HSE06@PBE gives the (100) t-hafnia surface (7.1-Å-thick slab) an electron affinity of 1.45 eV. As measured, HfO2 (phase not stated) has an electron affinity of 2.7 eV.
PBE0@PBE gives the (010) surface of Li4AlTaO6 (Amm2) (10.3 Å film) an electron affinity of 0.83 eV.
PBEsol gives the (311) surface of CaCl2 (Fm-3m) (10.0 Å film) an electron affinity of 2.83 eV.
PBEsol gives the (010) surface of InTe (C2/m) (4.5 Å film) an electron affinity of 4.38 eV.
PBE+D3(BJ) predicts that a neutral Se vacancy in a sheet of Al2TeSe (36-atom cell) (remark: doubtful) has an electron affinity of 4.28 eV.
HSE03 gives a slab cut parallel to the (10-10) plane of AlGaInAs3 (film thickness ~7 Å, plane indexed on the ordered lattice, P replacing the outermost As atoms) an electron affinity of 3.85 eV.
PBEsol predicts that the (10-10) hexagonal SiSn surface (P63mc) (11.0-Å-thick slab passivated with hydrogen) has an electron affinity of 3.69 eV.
HSE06 gives a free-standing 2D crystal of Bi6Te6Se2S an electron affinity of 4.50 eV.
r2SCAN+D3(BJ) gives a free-standing 2D crystal of monoclinic Bi2Sb4Se6Te3 (C2/m) (1L) an electron affinity of 4.62 eV.
HSE06 gives the (100) tetragonal GaAl2As3 surface (I-4m2) (8.0-Å-thick slab) an electron affinity of 3.93 eV.
PBE predicts that the (11-20) surface of HgZnS2 (R3m) (4.0 Å film) has an electron affinity of 4.09 eV.
LDA predicts that a free-standing 2D crystal of tungstenite (tungsten disulphide) (P63/mmc) (3 monolayers) has an electron affinity of 4.29 eV. Measurements on WS2 (R3m) find an electron affinity of 3.62 eV (film, 1 layer, inverse photoemission with UPS).
vdW-DF-cx gives a sheet of Hf2ZrS4Se2 (C2/m) (2 layers) an electron affinity of 5.16 eV.
r2SCAN+D4 predicts that the (11-20) PbSb2O6-type calcium metaantimonate surface (P-31m) (5.3-Å-thick slab) has an electron affinity of 4.33 eV.
PBE+rVV10L gives the (11-20) 2H-aluminium phosphide surface (7.8-Å-thick slab) an electron affinity of 3.97 eV.
r2SCAN+D3(BJ) gives a sheet of H4SnN2F2 (C2/m) (1 layer) an electron affinity of 1.92 eV.